First-principles data

CaLa2SnO6 in R-3
functional: r2SCAN meta-GGA
E_f: -3.14 eV per atom

ZrPd in P4/nmm
functional: RPA@r2SCAN
E_f: -0.62 eV per atom
experiment: ZrPd (Cm): formation enthalpy -122.6 kJ/mol (high-temperature mixing calorimetry at 1400 K)

SOI2 in P21/m
functional: MACE-MPA-0+D3(BJ) (machine-learned potential)
remark: doubtful: it relaxed to a cell whose proportions differ from the given one's by over 8%
E_f: -0.63 eV per atom

hexagonal CaLaGdCu6 in No. 191
functional: DFT (PBEsol)
E_f: -0.13 eV per atom

rhombohedral YPd4Cu2Si in No. 166
functional: PET-OMAD-S (machine-learned potential)
E_f: -0.56 eV per atom

HgCd5S2Te4 in P3m1
functional: r2SCAN meta-GGA
E_f: -0.54 eV per atom

tetragonal Mn2Fe5Pd in No. 99
functional: MACE-MPA-0 (machine-learned potential)
E_f: 0.05 eV per atom

Rb2HCl in P4/mmm
functional: DFT (PBEsol)
E_f: -1.06 eV per atom

tetragonal Cr3Ti4 in No. 139
functional: DFT (PBEsol)
E_f: 0.06 eV per atom

rhombohedral BaLa2Pt in No. 166
functional: TM
E_f: -0.41 eV per atom

cubic ReGe in No. 198
functional: r2SCAN meta-GGA
E_f: 0.15 eV per atom

Ti3Fe4In in P4/mmm
functional: SevenNet-l3i5 (machine-learned potential)
E_f: -0.36 eV per atom

Ba2LuRuO6 in Fm-3m, started as P-1
functional: MACE-MPA-0 (machine-learned potential)
remark: not the ground state
E_f: -2.63 eV per atom

tetragonal Ni3Cu5 in No. 99
functional: BLYP
remark: doubtful: it includes the strain energy of another functional's geometry
E_f: 0.07 eV per atom

tetragonal Al5MoRh4 in No. 123
functional: SCAN
remark: doubtful: it includes the strain energy of another functional's geometry
E_f: -1.06 eV per atom

rhombohedral WAl2Mo2C5 in No. 160
functional: r2SCAN meta-GGA
E_f: 0.13 eV per atom